Computed values

Crystal & Space group & Case & measured & Theory & Result \\
\hline
AcSn₄ & Cmmm & - & - & r2SCAN, from the optical spectrum & plasma energy of the free electrons 5.36 eV \\
ScMnB₄ & Cmmm & - & - & r2SCAN & magnetic moment 0.00 μB per atom \\
RbNbO2Br2 & Amm2 & - & - & r2SCAN & density 4.26 g/cm³; cohesive energy 4.75 eV/atom \\
Rb₂Hg₃S₄ & Ibam & - & - & r2SCAN+rVV10 & magnetic moment 0.00 μB per atom \\
K2Mg2H3F3 & R-3m & start: r²SCAN & - & G₀W₀@r2SCAN & least direct gap by G0W0 from r2SCAN 7.84 eV; excess of the least direct gap over the band gap by G0W0 from r2SCAN 0.00 eV \\
CsNO₃ & Pmmn & - & CsNO3 (P31): volume 18.00 Å³/atom (diffraction) & r2SCAN+rVV10 & volume 16.7 Å³ per atom \\
CrSeI & P4₂/mmc & transition: Curie & - & r2SCAN fit to orders & Curie-Weiss temperature by the fit to orders 352 K; magnon bandwidth by the fit to orders 95 meV; spin-wave stiffness by the fit to orders 80 meV Å² \\
antiperovskite Y₃SnC & - & - & - & r2SCAN & density 5.66 g/cm³; states at Fermi level 0.44 per eV per atom \\
LiBO₂ & I4̄2d & gap: G0W0 & - & the Bethe-Salpeter equation (on r2SCAN's bands, from G0W0's gap) & computed photon energy of the first bright exciton (counted from G0W0's gap) 10.83 eV \\
CaSn₂F₆ & Cmc2₁ & - & - & r2SCAN+rVV10 & magnetic moment 0.00 μB per atom \\
Cs₂TiN₂ & Ibam & - & - & GW (G₀W₀@r2SCAN) & computed band gap 2.48 eV \\
PbAlF5 & P21/m & - & - & a symmetry test for polarity (on r2SCAN's structure) & ideal switching field 0.0 MV/cm \\
Sr2UO5 & P21/c & - & - & HSE06 & computed band gap 4.10 eV \\
CaAgBi & P63mc & - & - & r2SCAN & density 7.43 g/cm³; energy above competing phases -26 meV/atom; cohesive energy 3.06 eV/atom \\
sphalerite-type CdSe & - & - & CdSe (P63mc): volume 28.05 Å³/atom (diffraction) & PBEsol, at 300 K with vibrations & volume at 300 K with vibrations by PBEsol 28.26 Å³ per atom \\
CsBiP₂Se₆ & P2₁ & - & - & r2SCAN+rVV10 & volume 29.4 Å³ per atom \\
Li6NBr3 & Fm-3m & - & - & HSE06 & computed band gap 3.42 eV \\
PaUCo₂ & C2 & - & - & r2SCAN & magnetic moment 0.00 μB per atom \\
AgPoI & P4/nmm & - & - & r2SCAN+rVV10, for the best-conducting or the mean polarisation & energy of the lowest plasmon for the best-conducting or the mean polarisation 3.12 eV \\
Na₃Ge₃AsP₂ & R3m & - & - & r2SCAN & formation energy -0.33 eV per atom \\
Ge₂P₂Se₆ & Pc & gap: HSE06, wavelength: 589, thickness: 500 & - & r2SCAN+rVV10 & computed Kane energy of the transition across the least direct gap 0.12 eV \\
InTe₂ & P3̄m1 & - & - & r2SCAN & formation energy -0.23 eV per atom \\
Rb₃AsO₄ & Pnma & - & - & HSE06 & computed least direct gap 5.32 eV \\
ZnInGaO4 & R3m & - & - & r2SCAN, for one domain at 0 K & size of the longitudinal piezoelectric coefficient d along c 4.3 pC/N \\